DFT results

crystal	space group	case	experimental value	functional	result
Sb2Se2Te	R-3m, #166	under biaxial strain of +3% in the (0001) plane	-	PET-OMAD-S+D3(BJ) (machine-learned potential)	lowest optical phonon frequency at Γ (imaginary shown as negative) 61.49 cm^-1
Ti2TaNbN4	R3m	+1.6% biaxial strain in the (0001) plane	-	PBEsol	computed VBM–CBM gap 0.00 eV
LiAu3	I4/mmm, #139	under biaxial strain of +0.75% in the (001) plane	-	PBEsol	near-Fermi-level density of states (DOS, window half-width ≈ 0.2 eV) 0.245 states/eV per atom; average vF 10.57 10⁵ m/s
YSc2InN4	I-4m2, #119	-1.6% uniaxial strain parallel to [110]	-	PBEsol	mean ε_trans 0.359 %
Na4IrO4	I4/m, #87	-1.2% uniaxial strain parallel to [110]	-	PBE	largest single-site spin moment (m_max) 1.624 Bohr magnetons; E_strain 0.495 meV/atom; uniaxial stress (tension positive) -0.800 GPa
InGa3Al2N6	Cm, #8	-	-	LDA	effective mass of electrons 0.22 m0
face-centered cubic Pt	-	-	volume 15.09 Å³/atom (diffraction)	r2SCAN	V/N 15.4 Å³/atom
TiMoC	P3m1, #156	-	-	PBE	near-Fermi-level density of states (DOS, window half-width ≈ 0.2 eV) 0.621 states/eV per atom; average vF 2.053 10⁵ m/s